Crystal; Symmetry; System; experiment; Method; Remark; Highest-frequency Γ mode without LO–TO splitting [cm^-1]
RuIr; Pm-3m; -; -; revPBE; without LO-TO splitting; 147
zirconium silicate; Cmmm; at p = 12 GPa; ZrSiO4 (zircon, tetragonal, I41/amd) at ambient pressure: highest zone-centre phonon 1008 cm⁻¹ (Raman spectroscopy); PBEsol; without LO-TO splitting; 888